Simulation summary

Task: estimate the DFT (PBE) result for ordered MgS0.5Se0.25Te0.25 (R3m, #160).
Answer: ΔEf -1.20 eV/atom

Q: What does DFT (PBEsol) give for Li6AsO5Cl (F-43m, #216) (+2.25% biaxial strain in the (001) plane)?
A: The calculated Eg (direct) is 3.681 eV.

Q: What does DFT (PBEsol) give for AgAu2Pt (F-43m, #216) (on the lattice of AgAu2In)?
A: The min. optical phonon freq. at Γ (imag. as negative) is 61.62 1/cm.

Q: What does r2SCAN meta-GGA give for BaSrGa2As2 (Pm) (remark: doubtful: it includes the strain energy of another functional's geometry)?
A: The ΔEf is -0.84 eV/atom.

Q: What does WC give for Zr4C3N (R-3m)?
A: The electronic density of states near the Fermi level (within about 0.2 eV) is 0.166 states/eV per atom.

Task: estimate the DFT (PBEsol) result for GaSbSeTe2 (Imm2, #44) (+1% uniaxial strain along [001]).
Answer: mean atomic volume 26.6 Å3/atom

Q: What does DFT (PBE) give for Mg2ZnO3 (C2/m, #12) (-2% biaxial strain in the (010) plane)?
A: The maximum first-shell bond length around zinc is 2.165 Å and the strain perpendicular to the (010) plane is 1.224 %.

Q: What does DFT (PBE) give for TiSi (Cmmm, #65) (-1.6% uniaxial strain along [001])?
A: The unit cell dimension a is 3.663 Å, the cell length b is 4.265 Å, the cell parameter along the c axis is 3.742 Å, the calculated density is 4.315 g/cc, the mean NN distance is 2.618 Å and the d_min(Ti–first shell) is 2.618 Å.
Experimentally, unstrained TiSi (Pnma) has a density of 4.21 g/cm³ (X-ray).

Q: What does DFT (PBEsol) give for ordered Sc0.75In0.25N (P21/m, #11)?
A: The hole conductivity effective mass (directional harmonic mean) is 0.550 m₀.

Task: estimate the SCAN result for HfO2 (Pca21) (+3% biaxial strain in the (001) plane).
Answer: mean atomic volume 11.4 Å3/atom
As measured, unstrained HfO2 (P21/c) has a volume of 11.53 Å³/atom (diffraction).

Task: estimate the DFT (PBE) result for hollandite-type MnO2 (spins ferromagnetic).
Answer: ΔEf -1.69 eV/atom
As measured, MnO2 (pyrolusite, P42/mnm) has a formation enthalpy of -124.2 kcal/mol (298 K).

Q: What does GW (G₀W₀@PBE) give for InAlN2 (P3m1) (at 15 GPa)?
A: The calculated band-gap energy is 2.23 eV.
When Al0.5In0.5N (alloy, wurtzite, P63mc) is measured, the optical gap is 2.56 eV (film, sputtered on sapphire, degenerate n-type 10^20-10^21 cm-3, Burstein-Moss shifted).

Task: estimate the DFT (PBEsol) result for InN.
Answer: mean atomic volume 15.4 Å3/atom
In experiments on it, the volume is 15.39 Å³/atom (diffraction).

Task: estimate the PBEsol+D3 result for In2GaAs3 (I-4m2, #119).
Answer: ΔEf -0.24 eV/atom

Task: estimate the r2SCAN meta-GGA result for GaP.
Answer: melting point 1758 K
As measured, it has a melting point of 1467 °C.

Task: estimate the DFT (PBE) result for thortveitite-type In2Ge2O7 (C2/m, #12) (+1.6% uniaxial strain along [100], other dimensions held).
Answer: mean NN distance 1.842 Å, d_min(In–first shell) 2.157 Å and maximum first-shell bond length around indium 2.283 Å

Task: estimate the DFT (PBEsol) result for L10 NiFe (+3% biaxial strain in the (100) plane).
Answer: electronic density of states near the Fermi level (within about 0.2 eV) 0.667 states/eV per atom, average Fermi velocity 4.460 10⁵ m/s, spin polarization around the Fermi energy -40.33 %, largest local magnetic moment (spin contribution) 2.601 μB, energy difference ΔE with respect to the unstrained lattice 26.27 meV per atom and direction-averaged in-plane stress σip (positive for tension) 12.52 GPa
Experimentally, unstrained NiFe (alloy, Fm-3m) has an ordered moment of 2.6 μB (for Fe, neutron diffuse scattering).

Q: What does PBE0@PBE give for Cs6OCl4 (R-3c, #167) (+1.6% uniaxial strain along [11-20], other dimensions held)?
A: The calculated Eg (direct) is 4.423 eV.

Q: What does DFT (PBE) give for stishovite (SiO2) (P42/mnm, #136) (+1.2% uniaxial strain along [110]) (remark: without LO-TO splitting)?
A: The top zone-centre optical mode is 894 1/cm.
In experiments on unstrained SiO2 (rutile (stishovite), P42/mnm), the highest zone-centre phonon is 967 cm⁻¹ (Raman scattering).

Task: estimate the DFT (PBEsol) result for CrB-type CaSi (Cmcm, #63).
Answer: ΔEf -0.58 eV/atom
When it is measured, the formation enthalpy is -99.2 kJ/mol (give or take 0.023, at 298 K, from vapour pressures by Knudsen effusion).

Task: estimate the DFT (PBEsol) result for MnFeCo (I4mm) (-1% uniaxial strain along [100]) (remark: doubtful).
Answer: cell parameter along the c axis 8.570 Å

Task: estimate the rigid-ion Morse (force field) result for ordered Li4Si0.5Ge0.5O4 (Amm2, #38) (-0.5% uniaxial strain along [010]).
Answer: mean atomic volume 9.5 Å3/atom

Task: estimate the DFT (PBE) result for Y2Pt2AsSb (R3m) (remark: without LO-TO splitting).
Answer: top zone-centre optical mode 197 1/cm

Q: What does DFT (PBE) give for AuAsO2 (R-3m, #166) (on the lattice of AuSbO2) (remark: doubtful)?
A: The electronic density of states near the Fermi level (within about 0.2 eV) is 0.067 states/eV per atom.